hybrid DFT (HSE06) run on ordered CdS0.25Se0.75 in R3m finished: theoretical energy band gap = 1.54 eV
r²SCAN-L run on ordered Cd0.25Zn0.75Se in R3m, +1.2% biaxial strain in the (11-20) plane finished: theoretical energy band gap = 1.01 eV; vs measured: Cd0.25Zn0.75Se (alloy, F-43m): band gap 2.46 eV (film, 15 K, photoluminescence)
MS2 run on Ba3Sr3As2PBr3 in Cm, +3.6% biaxial strain in the (010) plane finished: theoretical energy band gap = 1.56 eV
MS-B86bl run on WNiGa in P-62m finished: theoretical energy band gap = 0.00 eV